| Formula | Symmetry | System | Functional | Remark | Result | measured |
|---|---|---|---|---|---|---|
| mullite-type Bi<sub>2</sub>Ga<sub>4</sub>O<sub>9</sub> | - | - | HSE06 | - | theoretical lowest direct bandgap 4.28 eV; theoretical E<sub>g</sub> (with SOC) 4.08 eV | band gap = 2.75 eV (powder) |
| CsInS<sub>2</sub> | C2/c, no. 15 | - | r2SCAN | - | E<sub>form</sub> -1.20 eV atom⁻¹ | - |
| Co<sub>4</sub>P<sub>4</sub>Sc<sub>3</sub> | Immm, no. 71 | - | r2SCAN | - | B<sub>0</sub> 163 GPa | - |
| AuRb<sub>3</sub>Sn<sub>4</sub> (110) surface | Pmmn, no. 59 | - | r²SCAN+rVV10 | - | surface formation energy 0.28 J m-2 | - |
| La4GeTe3 | Cmmm | - | r²SCAN, for the best-conducting or the mean polarisation | - | energy of the lowest-lying plasmon mode for the most conducting or the mean polarization 1.15 eV | - |
| Al<sub>5</sub>Se<sub>8</sub> | F-43m, no. 216 | - | r2SCAN | - | magnetic moment per atom 0.00 μB/atom | - |
| BaMnO<sub>6</sub>Te | P312, no. 149 | temperature: 300 | Boltzmann equation in PET-OMat, on a structure that the potential relaxed and DFT didn't | without scattering by spins | direction-averaged lattice thermal conductivity at room temperature from the phonon BTE with a machine-learning interatomic potential 5.59 W m-1 K-1; lattice thermal conductivity along the most conductive direction at room temperature from the Boltzmann transport equation with a machine-learned potential 6.58 W m-1 K-1; MLIP-BTE phonon thermal conductivity at room temperature, minimised over all directions 3.62 W m-1 K-1; κ<sub>L</sub>,max/κ<sub>L</sub>,min at room temperature (MLIP, BTE) 1.82; directionally averaged lattice thermal conductivity κ<sub>L</sub> of the isotopically pure crystal at room temperature from the phonon BTE with an ML potential 5.65 W m-1 K-1; κ<sub>ph</sub>(300 K) along a from Boltzmann transport with a machine-learned force field 6.58 W m-1 K-1 | - |
| Cs<sub>2</sub>W(O<sub>2</sub>)<sub>4</sub> (cesium tetraperoxotungstate) | P2<sub>1</sub>/c, no. 14 | - | r²SCANh | - | magnetic moment per atom 0.00 μB/atom | - |
| BC<sub>2</sub>Lu<sub>2</sub> | I4/mmm, no. 139 | - | the bands' velocities (r²SCAN, with PBEsol's spin-orbit correction) | - | ω<sub>p</sub> (r2SCAN + SOC correction, if any) 4.13 eV | - |
| GaNaTe2 | I4/mcm | - | AMSET without the carriers' screening of phonons (r²SCAN's bands fitted to HSE06's, with spin-orbit coupling) | - | μ<sub>h</sub> (AMSET, 600 K) 12 cm² V⁻¹ s⁻¹; AMSET power factor S²σ at optimal hole doping at 600 K 9.1 μW/(cm K²); Seebeck coefficient calculated with AMSET at 600 K and a hole concentration of 10¹⁹ cm⁻³ 415 μV K⁻¹; maximum p-type thermoelectric figure of merit at 600 K (assumed κ<sub>L</sub>) 0.42; AMSET hole mobility along the second-best axis at 600 K 13 cm² V⁻¹ s⁻¹; polar optical phonon scattering rate of holes in the pure crystal at 600 K 233.3 per ps | - |
| AsLaP<sub>4</sub> | P2<sub>1</sub>/m, no. 11 | - | Boltzmann equation in r²SCAN | - | off-diagonal share of the lattice thermal conductivity at room temperature from r2SCAN Boltzmann transport 2.11 %; ratio of largest to smallest principal lattice thermal conductivity at room temperature from the phonon Boltzmann equation at the r²SCAN level 2.48; smallest principal value of the lattice thermal conductivity tensor at room temperature from the Boltzmann transport equation with r²SCAN 2.24 W m-1 K-1; mean ratio of phonon line width to phonon frequency at room temperature (DFT-BTE, r2SCAN) 1.15 %; r2SCAN BTE lattice thermal conductivity at room temperature, averaged over x, y and z 4.20 W m-1 K-1 | - |
| Rh<sub>2</sub>Ti | Pnma, no. 62 | - | r2SCAN | - | density 9.86 g/cm3; energy relative to the most stable decomposition products -3 meV atom⁻¹; cohesive energy of the solid 5.97 eV atom⁻¹; density of states at the Fermi level 0.46 per eV per atom | - |
| MgO<sub>5</sub>Zr<sub>2</sub> | Cmcm, no. 63 | - | r2SCAN | - | average volume per atom 13.5 Å³ per atom | - |
| As<sub>2</sub>InNi<sub>7</sub> (105) surface | I4/mmm, no. 139 | spin polarisation off | r²SCAN+rVV10 | - | workfunction 4.72 eV | - |
| Ga<sub>3</sub>PdSc<sub>3</sub> | Cmcm, no. 63 | spin-orbit: if heavy | linear response in r²SCAN | - | electron-phonon coupling strength 0.65 | - |
| Mg<sub>2</sub>S<sub>3</sub>Zn | Cmc2<sub>1</sub>, no. 36 | - | HSE06 | - | average volume per atom 21.8 Å³ per atom | - |